Calculated properties

Q: What does PBE give for Ge₂PdRu (P2₁) (-2.4% biaxial strain in the (001) plane) (remark: doubtful)?
A: The average DOS within approximately ±0.2 eV of the Fermi level is 0.182 states/eV per atom.

Q: What does BLYP give for CNNbTa (P4/mmm) (+2.4% biaxial strain in the (100) plane, other dimensions held)?
A: The average DOS within approximately ±0.2 eV of the Fermi level is 0.465 states/eV per atom, the mean Fermi velocity ⟨vF⟩ is 7.352 10⁵ m/s, the strain energy Es is 25.47 meV atom⁻¹ and the mean in-plane normal stress in the tension-positive convention is 14.19 GPa.

Q: What does PBE give for Pt₂SiSn (Pmn2₁) (+2% biaxial strain in the (001) plane, other dimensions held)?
A: The average DOS within approximately ±0.2 eV of the Fermi level is 0.302 states/eV per atom.

Task: estimate the r2SCAN+SOC result for a 2D form of MoReS₄ (+2% biaxial strain in its plane).
Answer: average DOS within approximately ±0.2 eV of the Fermi level 0.443 states/eV per atom

Q: What does r2SCAN give for ZrTiN2 (P4/mmm) (+0.5% uniaxial strain along [001])?
A: The average DOS within approximately ±0.2 eV of the Fermi level is 0.416 states/eV per atom.

Task: estimate the LAK result for CdMg₂Se₄Zn (P4/mmm) (-2.25% biaxial strain in the (110) plane) (remark: doubtful).
Answer: average DOS within approximately ±0.2 eV of the Fermi level 0.043 states/eV per atom

Task: estimate the vdW-DF-cx result for Si₂VZr (Pmmm).
Answer: average DOS within approximately ±0.2 eV of the Fermi level 0.728 states/eV per atom and mean Fermi velocity ⟨vF⟩ 3.832 10⁵ m/s

Q: What does PBEsol give for AuHgP₂Pb (Cm) (-3.6% uniaxial strain along [001], other dimensions held)?
A: The average DOS within approximately ±0.2 eV of the Fermi level is 0.382 states/eV per atom, the strain energy Es is 4.167 meV atom⁻¹ and the tension-positive uniaxial stress is -2.037 GPa.

Task: estimate the LDA result for Ag₃In₂Sn₂ (C2/m).
Answer: average DOS within approximately ±0.2 eV of the Fermi level 0.353 states/eV per atom

Q: What does PBEsol give for CaMn₂Sb₂ (P3̄m1) (-2.4% biaxial strain in the (0001) plane) (remark: doubtful)?
A: The average DOS within approximately ±0.2 eV of the Fermi level is 0.392 states/eV per atom.

Q: What does RPBE give for Sn2P (I41/amd)?
A: The average DOS within approximately ±0.2 eV of the Fermi level is 0.371 states/eV per atom.

Q: What does LDA give for CdI2-type titanium ditelluride (on the lattice of ZrTe2)?
A: The average DOS within approximately ±0.2 eV of the Fermi level is 0.491 states/eV per atom and the mean Fermi velocity ⟨vF⟩ is 3.706 10⁵ m/s.

Task: estimate the PBE result for BaNb₃O₆ (R3m) (-0.5% uniaxial strain along [0001]).
Answer: average DOS within approximately ±0.2 eV of the Fermi level 0.322 states/eV per atom

Task: estimate the SCAN result for Ag₂AlCu (P6̄m2) (at 4 GPa).
Answer: average DOS within approximately ±0.2 eV of the Fermi level 0.201 states/eV per atom

Task: estimate the LDA result for TiW (P2₁/m).
Answer: average DOS within approximately ±0.2 eV of the Fermi level 1.183 states/eV per atom and mean Fermi velocity ⟨vF⟩ 3.419 10⁵ m/s

Q: What does PBEsol give for AsPTa₂ (P6̄m2) (+3% uniaxial strain along [11-20])?
A: The average DOS within approximately ±0.2 eV of the Fermi level is 0.157 states/eV per atom, the strain energy Es is 9.077 meV atom⁻¹ and the tension-positive uniaxial stress is 5.862 GPa.

Q: What does r2SCAN give for AsHg₂I (P3m1)?
A: The average DOS within approximately ±0.2 eV of the Fermi level is 0.281 states/eV per atom and the mean Fermi velocity ⟨vF⟩ is 6.815 10⁵ m/s.

Q: What does LAK give for Ti4AlSi3 (Pm) (-0.8% biaxial strain in the (010) plane)?
A: The average DOS within approximately ±0.2 eV of the Fermi level is 0.496 states/eV per atom.

Task: estimate the revPBE result for SiSn (R3̄m).
Answer: average DOS within approximately ±0.2 eV of the Fermi level 0.218 states/eV per atom

Q: What does rev-vdW-DF2 give for CuGaO2 (Cmc21) (remark: doubtful)?
A: The average DOS within approximately ±0.2 eV of the Fermi level is 0.137 states/eV per atom.

Task: estimate the PBE result for rutile manganese dioxide.
Answer: average DOS within approximately ±0.2 eV of the Fermi level 0.207 states/eV per atom and maximum atom-resolved spin moment 2.455 Bohr magnetons
When it is measured, the ordered moment is 2.34 μB (for Mn).

Q: What does r2SCAN give for B2 RuSc (Pm3̄m)?
A: The average DOS within approximately ±0.2 eV of the Fermi level is 0.804 states/eV per atom and the mean Fermi velocity ⟨vF⟩ is 5.853 10⁵ m/s.

Q: What does PBE give for BeMn2S2Se (P3m1) (on the lattice of BeZn2S2Se)?
A: The average DOS within approximately ±0.2 eV of the Fermi level is 0.404 states/eV per atom, the spin polarization near the Fermi level is -44.27 % and the maximum atom-resolved spin moment is 4.186 Bohr magnetons.

Task: estimate the PBE result for HfZrNi2Si4 (Pm) (+3% biaxial strain in the (001) plane).
Answer: average DOS within approximately ±0.2 eV of the Fermi level 0.340 states/eV per atom

Task: estimate the WC result for B2 FeCo (Pm-3m).
Answer: average DOS within approximately ±0.2 eV of the Fermi level 0.685 states/eV per atom, mean Fermi velocity ⟨vF⟩ 3.552 10⁵ m/s, spin polarization near the Fermi level -58.30 % and maximum atom-resolved spin moment 2.759 Bohr magnetons
Measurements on it find an ordered moment of 2.9 μB (for Fe, ordered alloy, neutron diffraction and magnetometer).

Task: estimate the PBEsol result for Ga₂IrPtSc₄ (R3̄m) (+1.6% biaxial strain in the (0001) plane).
Answer: average DOS within approximately ±0.2 eV of the Fermi level 0.497 states/eV per atom, strain energy Es 5.672 meV atom⁻¹ and mean in-plane normal stress in the tension-positive convention 3.440 GPa

Task: estimate the r2SCAN result for Nb₂S₃Se (P3m1) (-2% biaxial strain in the (0001) plane).
Answer: average DOS within approximately ±0.2 eV of the Fermi level 0.826 states/eV per atom

Task: estimate the r2SCAN result for TaVCN (R3m).
Answer: average DOS within approximately ±0.2 eV of the Fermi level 0.407 states/eV per atom and mean Fermi velocity ⟨vF⟩ 4.804 10⁵ m/s

Q: What does PBEsol give for Cr3Si-type AlMo₃?
A: The average DOS within approximately ±0.2 eV of the Fermi level is 0.429 states/eV per atom.

Task: estimate the LDA result for Ge2C3 (R3m) (at 6 GPa).
Answer: average DOS within approximately ±0.2 eV of the Fermi level 0.154 states/eV per atom

Task: estimate the PBE result for Mo₂S₂Sb (P2₁/m) (-2% uniaxial strain along [001]).
Answer: average DOS within approximately ±0.2 eV of the Fermi level 0.337 states/eV per atom, strain energy Es 2.041 meV atom⁻¹ and tension-positive uniaxial stress -1.640 GPa

Task: estimate the PBE result for HfTe₄W (P6̄m2) (at 4 GPa).
Answer: average DOS within approximately ±0.2 eV of the Fermi level 0.318 states/eV per atom